Formula & Symmetry & System & Method & Result & lab value \\
\hline
tetragonal TiHg & P4/nmm, no. 129 & (001) slab & r2SCAN+rVV10 & E_vac − EF 4.0 eV & - \\
rhombohedral ordered Ga0.5Al1.5O3 & R3, no. 146 & - & G0W0 from r2SCAN & lowest direct r2SCAN+G0W0 bandgap 8.26 eV; ΔEg (direct minus fundamental, G0W0 from r²SCAN) 0.08 eV & Ga0.5Al1.5O3 (alloy, R-3c): band gap = 7.88 eV (film, XPS energy-loss onset) \\